| compound | symmetry | case | lab value | theory | remark | result |
|---|---|---|---|---|---|---|
| Al<sub>2</sub>N<sub>4</sub>NbO<sub>2</sub>Ta | P1 | uniaxial strain ε = -1.6% along [100] | - | DFT (PBE) | - | unit-cell parameter a 5.364 Å; b 5.858 Å; lattice parameter c 5.867 Å; ρ 4.202 g cm⁻³; ⟨d<sub>NN</sub>⟩ 1.835 Å; minimum first-shell distance around N 1.861 Å |
| AlInSb<sub>2</sub> | P-4m2 | - | - | DFT (LDA) | - | unit-cell parameter a 4.427 Å; lattice parameter c 6.245 Å; ρ 5.227 g cm⁻³; ⟨d<sub>NN</sub>⟩ 2.682 Å; minimum first-shell distance around Al 2.654 Å; longest Al–neighbour distance in the first coordination sphere 2.654 Å |
| Co<sub>2</sub>Fe | C2/m | uniaxial strain ε = +0.75% along [001] | - | DFT (PBEsol) | - | unit-cell parameter a 10.78 Å; b 2.471 Å; lattice parameter c 4.964 Å; ρ 8.982 g cm⁻³; ⟨d<sub>NN</sub>⟩ 2.439 Å; minimum first-shell distance around Co 2.417 Å |
| Li<sub>8</sub>O<sub>6</sub>Zr | R-3 | pressure: 9 GPa | Li8O6Zr (R-3) at ambient pressure: density 2.99 g/cm³ | DFT (PBEsol) | - | unit-cell parameter a 5.316 Å; ρ 3.280 g cm⁻³; ⟨d<sub>NN</sub>⟩ 1.877 Å; Zr-site bond length averaged over the 6 nearest neighbours 2.085 Å |
| paraelectric cesium dihydrogen phosphate | - | uniaxial strain ε = -4.5% along [001] | CsH2PO4 (P21/m): a = 7.899, b = 6.325, c = 4.89 Å (200 K, experimental value quoted from Frazer et al., on the paper's own axes); unstrained CsH2PO4 (monoclinic, P21/m): density 3.2 g/cm³ | DFT (r2SCAN) | - | unit-cell parameter a 4.935 Å; b 6.408 Å; lattice parameter c 7.527 Å; ρ 3.349 g cm⁻³; ⟨d<sub>NN</sub>⟩ 1.457 Å; minimum first-shell distance around P 1.502 Å |
| LaMn5Co2O12 | C2/m | - | - | PBE+U | - | unit-cell parameter a 10.61 Å; b 7.445 Å; lattice parameter c 7.515 Å; lattice parameter β (conventional cell) 134.6 deg |
| CrCuFeIn | P4mm | pressure: 8 GPa | - | DFT (PBEsol) | not the ground state | unit-cell parameter a 3.073 Å; lattice parameter c 5.616 Å; ρ 8.964 g cm⁻³; ⟨d<sub>NN</sub>⟩ 2.495 Å; minimum first-shell distance around Cu 2.482 Å; longest Cu–neighbour distance in the first coordination sphere 3.073 Å |
| Ge3Si | Pmn21 | +0.75% uniaxial strain along [001] | - | DFT (PBEsol) | - | unit-cell parameter a 3.953 Å; b 6.521 Å; lattice parameter c 6.905 Å; ρ 4.590 g cm⁻³; ⟨d<sub>NN</sub>⟩ 2.411 Å; minimum first-shell distance around Ge 2.406 Å |